DFT results

* tetragonal SnTi2Zn in No. 123: PBEsol+DMFT maximum long-time d-shell magnetic moment in the paramagnetic phase 0.337 Bohr magnetons, largest instantaneous d-electron local moment 1.702 Bohr magnetons, quasiparticle mass enhancement 1/Z 1.355
* trigonal C6Mo3NbTa2 in No. 164: GGA-PBEsol lowest ω_opt(Γ) (< 0 if imaginary) 79.12 cm^-1
* cubic FeV3 in No. 223: r²SCAN density of electronic states g(E) within roughly 0.2 eV on either side of the Fermi level 0.760 states/eV per atom
* InGaN2 in R-3m: DFT-LDA volume per atom 11 Å^3/atom
* LaCoCd5 in P4/mmm, on the lattice of LaCoIn5: HSE (remark: doubtful: the cells may be in different spin or electronic states, so their differences needn't come from the stated change) density of electronic states g(E) within roughly 0.2 eV on either side of the Fermi level 0.662 states/eV per atom, spin polarisation near the Fermi level -5.65 %, maximum local spin moment 2.185 Bohr magnetons
* tetragonal GaIn2P3 in No. 119, under 4 GPa pressure: r²SCANh theoretical minimum direct band gap 2.018 eV
* rhombohedral Ca2IO6Tl in No. 146: AM05 volume per atom 16 Å^3/atom
* Ni3In in Pm-3m, +2.4% uniaxial strain along [001]: HSE12 theoretical E_gap 0.0 eV [observed: unstrained Ni3In (P63/mmc): band gap 0 eV (a metal, no gap)]
* HgZnSSe in R3m: r²SCAN+SOC (remark: doubtful: the gap is so narrow that the bands may be crossed or inverted) theoretical minimum direct band gap 0.083 eV
* hexagonal CoSe2Zr6 in No. 189: MACE-MPA-0 (machine-learned potential) volume per atom 19 Å^3/atom
* hexagonal C2Hf4PSb in No. 187: HSE lowest ω_opt(Γ) (< 0 if imaginary) 71.80 cm^-1
* triclinic ordered GaSe1.75S0.25 in No. 1: r²SCAN formation energy from the elements -0.5 eV per atom
* MoRhPt in I4mm: r²SCAN lattice parameter a 2.748 angstrom, unit-cell parameter c 11.71 angstrom, mass density 14.79 g/cm3, nearest-neighbor distance averaged over all atoms 2.689 angstrom
* CuHg2InTe4 in Cm, +3.6% biaxial strain in the (010) plane: GGA-PBEsol strain energy per atom 18.84 meV per atom, average of the two in-plane principal stresses (tension taken as positive) 2.594 GPa
* monoclinic CTaTi in No. 11: optB88-vdW volume per atom 14 Å^3/atom
* trigonal AlIn5P4Sb2 in No. 156: GGA-PBEsol formation energy from the elements -0.1 eV per atom
* TiAs2S6 in R3, +1.5% biaxial strain in the (0001) plane: r²SCAN+D3(BJ) volume per atom 24 Å^3/atom
* monoclinic Al2Si4Ta3 in No. 5, same cell size and shape as Mo3Al2Si4: TM density of electronic states g(E) within roughly 0.2 eV on either side of the Fermi level 0.171 states/eV per atom
* orthorhombic ordered Sc0.875Ga0.125N in No. 65: GGA-PBEsol G_VRH 150.3 GPa, modulus of elasticity (Hill average) 364.8 GPa, isotropic Poisson ratio (VRH) 0.214, speed of sound (longitudinal, polycrystalline) 9.372 km s⁻¹, polycrystalline transverse sound velocity 5.654 km s⁻¹
* orthorhombic HfNZr in No. 31: SOGGA formation energy from the elements -1.4 eV per atom
* hexagonal AlC4RuZr6 in No. 187: PET-MAD-S 1.6 (machine-learned potential) volume per atom 15 Å^3/atom
* monoclinic ordered LiGaSe1.5Te0.5 in No. 5: HSE formation energy from the elements -1.0 eV per atom
* Sb2O2Se in I4/mmm: N12 formation energy from the elements -0.9 eV per atom
* orthorhombic ClI2Li3 in No. 44: HSE06+BSE 589 nm refractive index with excitonic contributions included 1.984
* trigonal CHfN5Ti5 in No. 156: HSE03 theoretical E_gap 0.0 eV
* cubic carbon (C) in No. 227, ε_[111] = -1.2%, uniaxial: r²SCAN strain energy per atom 3.195 meV per atom, longitudinal stress in uniaxial tension (+) or compression (−) -15.30 GPa
* orthorhombic B3NP2 in No. 44, +3.6% [001] uniaxial strain, lateral dimensions fixed: evGW@r²SCAN theoretical E_gap 1.8 eV
* LaYCN2O2 in P3m1, at 5 GPa: r²SCAN (remark: without LO-TO splitting) top zone-centre optical mode 2147 cm^-1
* orthorhombic O5Sc2Sn in No. 36: GGA-PBEsol (remark: without LO-TO splitting) top zone-centre optical mode 675 cm^-1
* tetragonal indium bismuthide (InBi) in No. 129, strained +1.5% in shear between [100] and [001]: HSE theoretical E_gap 0.0 eV
* hexagonal Cd5Sr in No. 191: PET-OMAD-S (machine-learned potential) lowest ω_opt(Γ) (< 0 if imaginary) 37.81 cm^-1
* orthorhombic AsIn2O8W in No. 65: HSE density of electronic states g(E) within roughly 0.4 eV on either side of the Fermi level 0.103 states/eV per atom